Calculated properties

KNaBe2F6 (P1) | r²SCAN+rVV10 | formation energy: -3.36 eV per atom
hexagonal CaMgPd (P-62m) | DFT (PBEsol) | phonon-limited resistivity at 300 K: 8.8 μΩ cm
orthorhombic SrNi2Ge (Cmcm) | r2SCAN meta-GGA | magnetic moment: 0.00 μB per atom
defect chalcopyrite zinc aluminum selenide | r2SCAN meta-GGA | density: 4.27 g/cm³ | energy above competing phases: -30 meV/atom | cohesive energy: 3.67 eV/atom; vs observed: density = 4.37 g/cm³ (direct experimental density, not x-ray)
langasite-type CTGS | r2SCAN meta-GGA | largest coupling of a longitudinal thickness vibration: 0.1 % | largest longitudinal piezoelectric strain coefficient: 2.7 pC/N | largest longitudinal piezoelectric stress coefficient: 0.21 C/m² | largest transverse coefficient e31,f of a clamped film: 1.41 C/m² | largest longitudinal piezoelectric voltage coefficient: 12.1 mV m/N | largest harvesting figure e31,f²/ε: 10.9 GPa
BaSnF4 (P4/nmm) | r²SCAN+rVV10 | magnetic moment: 0.00 μB per atom
trigonal Be10P2Se7 (P3m1) | DD-r²SCANH with spin-orbit coupling | calculated band gap: 2.56 eV
hexagonal Ti3Mn3BP2 (P-62m) | r2SCAN meta-GGA | magnetic moment: 0.00 μB per atom
diyttrium carbide electride (R-3m) | r²SCAN+rVV10 | largest atomic moment: 0.02 μB | magnetisation: 0.05 T | size of the spin polarisation at Fermi level: 6 %
CsRbPd2Te4 (C2221) | r2SCAN meta-GGA | formation energy: -0.73 eV per atom
Ruddlesden-Popper Ba2PbO4 (I4/mmm) | HSE06 hybrid DFT | calculated band gap: 2.54 eV; vs observed: band gap = 1.7 eV (tetragonal, powder)
Ba2SeS3 (P1) | r²SCAN+rVV10 | formation energy: -1.67 eV per atom
tetragonal Hg3Se2Cl2 (P-4m2) | r²SCAN+rVV10 | electron effective mass: 0.06 electron masses
MgPd2Al (Fm-3m) | r2SCAN meta-GGA | formation energy: -0.82 eV per atom
orthorhombic SrLaCuS3 (Pnma) | HSE06 hybrid DFT | volume: 22.4 Å³ per atom
rhombohedral CsK2Au3Sb2 (R-3m) | r²SCAN, of the electrons alone, at long wavelengths | birefringence: 0.290 | refractive index: 2.986